DFT results

- ordered In0.25Ga0.75P (space group No. 160): GFN1-xTB (tight binding) (remark: without LO-TO splitting) maximum zone-center phonon frequency (no LO-TO splitting) 365 cm-1
- Cs2IrLiO6 (space group No. 225): DFT-PBEsol (remark: without LO-TO splitting) maximum zone-center phonon frequency (no LO-TO splitting) 736 cm-1
- Al2In2P3Sb (space group No. 160): HISS (remark: without LO-TO splitting) maximum zone-center phonon frequency (no LO-TO splitting) 454 cm-1
- NbO4Tl (space group No. 13): DFT-HSE06 (remark: without LO-TO splitting) maximum zone-center phonon frequency (no LO-TO splitting) 799 cm-1
- O4SnW (space group No. 52): DFT-PBEsol (remark: without LO-TO splitting) maximum zone-center phonon frequency (no LO-TO splitting) 952 cm-1 [measured: highest zone-centre phonon 778 cm⁻¹ (powder, micro-Raman spectroscopy)]
- AgAl3Cu2 (space group No. 123): DFT-PBEsol (remark: without LO-TO splitting) maximum zone-center phonon frequency (no LO-TO splitting) 276 cm-1
- ordered In0.75Ga0.25N (space group No. 215): HISS (remark: without LO-TO splitting) maximum zone-center phonon frequency (no LO-TO splitting) 657 cm-1
- GaKSe2 (space group No. 140), in the KGaPo2 lattice: HISS (remark: without LO-TO splitting) maximum zone-center phonon frequency (no LO-TO splitting) 244 cm-1
- BaO6Sr2Zn3 (space group No. 5), pressure: 1.5 GPa: DFT-PBEsol (remark: without LO-TO splitting) maximum zone-center phonon frequency (no LO-TO splitting) 635 cm-1
- ScBiS3 (space group R3c): DFT-PBEsol (remark: without LO-TO splitting) maximum zone-center phonon frequency (no LO-TO splitting) 336 cm-1
- CdScZr4 (space group No. 65): PET-MAD-S 1.6 (machine-learned potential) (remark: without LO-TO splitting) maximum zone-center phonon frequency (no LO-TO splitting) 191 cm-1
- CSi7 (space group No. 38): DFT-HSE06 (remark: without LO-TO splitting) maximum zone-center phonon frequency (no LO-TO splitting) 651 cm-1
- Ba3PdO4 (space group I4/mmm): DFT-r2SCAN (remark: without LO-TO splitting) maximum zone-center phonon frequency (no LO-TO splitting) 589 cm-1
- P2Sn2Te5 (space group No. 164): r²SCAN+rVV10 (remark: without LO-TO splitting) maximum zone-center phonon frequency (no LO-TO splitting) 251 cm-1
- BiScSe3 (space group No. 11): DFT-r2SCAN (remark: without LO-TO splitting) maximum zone-center phonon frequency (no LO-TO splitting) 273 cm-1
- GeO6Se2 (space group No. 14), -1% equibiaxial strain in (100): DFT-r2SCAN (remark: without LO-TO splitting) maximum zone-center phonon frequency (no LO-TO splitting) 854 cm-1